First-principles data

InSbSeTe<sub>2</sub>, ultrathin sheet | DFT (r2SCAN) | calculated energy gap: 0.94 eV
tetragonal Pb<sub>4</sub>SnS<sub>5</sub> (I4/mmm), on the lattice of Pb4SnSe5 | revTPSS | calculated energy gap: 0.36 eV; vs experimental value: unstrained Pb0.8Sn0.2S (alloy, Pnma): band gap 1.22 eV (295 K, diffuse reflectance)
hexagonal YAlB<sub>2</sub>N<sub>4</sub> (P-6m2) | rev-vdW-DF2 | calculated energy gap: 0.00 eV
rhombohedral HfZrNi<sub>2</sub>Sn<sub>2</sub> (R3m) | DFT-PBE | calculated energy gap: 0.42 eV
trigonal HfAsI (P3m1) | hybrid DFT (HSE06) | calculated energy gap: 2.01 eV
ZrTiS2Se2 (P3m1) | hybrid DFT (HSE06) (remark: doubtful: the step to a band edge, which was taken from another method's bands, may not hold here) | calculated energy gap: 0.48 eV
NbTiSe3Te (P3m1), +1.5% biaxial strain in the (0001) plane, other dimensions held | DFT (LDA) | calculated energy gap: 0.00 eV
rhombohedral Sc<sub>2</sub>In<sub>2</sub>GaN<sub>5</sub> (R3m), +1.5% biaxial strain in the (0001) plane, other dimensions held | DFT-PBEsol | calculated energy gap: 1.71 eV
RbSn2P3O12 (R-3), +0.8% uniaxial strain along [0001] | DFT-PBEsol | calculated energy gap: 3.60 eV
tetragonal AgO<sub>4</sub>I (I-42m), -0.5% biaxial strain in the (001) plane | SCAN | calculated energy gap: 0.24 eV; vs experimental value: unstrained AgO4I (I41/a): band gap 1.69 eV (direct)
cubic Sr<sub>2</sub>HfGeO<sub>6</sub> (Fm-3m) | GW (G0W0@PBE) | calculated energy gap: 5.94 eV
tetragonal ordered Hf<sub>0.5</sub>Zr<sub>0.5</sub>O<sub>2</sub> (P-4m2), at 12 GPa | AM05 | calculated energy gap: 4.17 eV
tetragonal TaSbO<sub>5</sub> (I4mm) | AM05 | calculated energy gap: 1.97 eV
Ga5AlN6 (Cm) | GW (G0W0@PBE) | calculated energy gap: 3.49 eV
monoclinic Sc<sub>5</sub>AlN<sub>6</sub> (C2/m), +0.8% biaxial strain in the (001) plane | DFT (LDA) (remark: doubtful: the gap is so narrow that the bands may be crossed or inverted) | calculated energy gap: 0.05 eV
trigonal HfZrTi<sub>2</sub>W<sub>8</sub> (P3m1), -1.2% biaxial strain in the (0001) plane | DFT-PBE | calculated energy gap: 0.00 eV
tetragonal KBiNb<sub>2</sub>O<sub>6</sub> (I-42m) | DFT-PBEsol | calculated energy gap: 0.00 eV
LaH2 (P42/mnm) | TPSS | calculated energy gap: 0.00 eV; vs experimental value: LaH2 (Fm-3m): band gap 0 eV (a metal, no gap)
trigonal ordered Cd<sub>0.5</sub>Zn<sub>0.5</sub>Se (P3m1) | DFT-PBE | calculated energy gap: 0.76 eV; vs experimental value: Cd0.5Zn0.5Se (alloy, F-43m): band gap 2.1 eV (experimental value quoted from Adachi's 2009 compilation)
C40 chromium disilicide, +3% uniaxial strain along [0001], other dimensions held | GW (G0W0@PBE) | calculated energy gap: 0.52 eV; vs experimental value: unstrained CrSi2 (hexagonal C40, P6222): band gap 0.4 eV (quoted from earlier experiments)
hexagonal MoSSe (P6<sub>3</sub>mc) | PBE0@PBE | calculated energy gap: 1.77 eV; vs experimental value: MoSSe (P3m1): band gap 1.96 eV (film, 1 layer, 13 K, scanning tunnelling spectroscopy)
trigonal CaMg<sub>2</sub>Bi<sub>2</sub> (P-3m1) | GW (G0W0@PBE) | calculated energy gap: 1.09 eV
rhombohedral LaYAlGaO<sub>6</sub> (R3), +3% biaxial strain in the (0001) plane | GW (G0W0@PBE) | calculated energy gap: 5.47 eV
cubic HgS<sub>2</sub> (Pa-3) | DFT-PBEsol | calculated energy gap: 0.00 eV
AgLi5AlSn (R3m), -2.4% uniaxial strain along [0001], other dimensions held | revPBE+D3(BJ) | calculated energy gap: 0.00 eV
cubic CsPbBr3 (Pm-3m), +3% biaxial strain in the (111) plane | WC | calculated energy gap: 1.35 eV
monoclinic Pt<sub>3</sub>PdGe<sub>2</sub>Si<sub>2</sub> (Pm), +1.6% uniaxial strain along [001] | DFT (r2SCAN) | calculated energy gap: 0.00 eV
monoclinic Sn<sub>2</sub>Ge<sub>2</sub>SSe<sub>3</sub> (Pm) | rev-vdW-DF2 (remark: doubtful: the k-points may have missed a band edge, or a crossing of bands) | calculated energy gap: 0.47 eV
Ba2AlTaO6 (P4/mmm) | HSE06@PBE | calculated energy gap: 2.73 eV
orthorhombic TaWAs<sub>2</sub> (Pmm2), -3.6% biaxial strain in the (100) plane | DFT-PBEsol | calculated energy gap: 0.00 eV
Li2HOI (Pnma), +3.6% shear strain between [100] and [010] | PBE0@PBE | calculated energy gap: 6.06 eV
ZrTiSe4 (P-4m2), at 1 GPa | DFT-PBE | calculated energy gap: 0.00 eV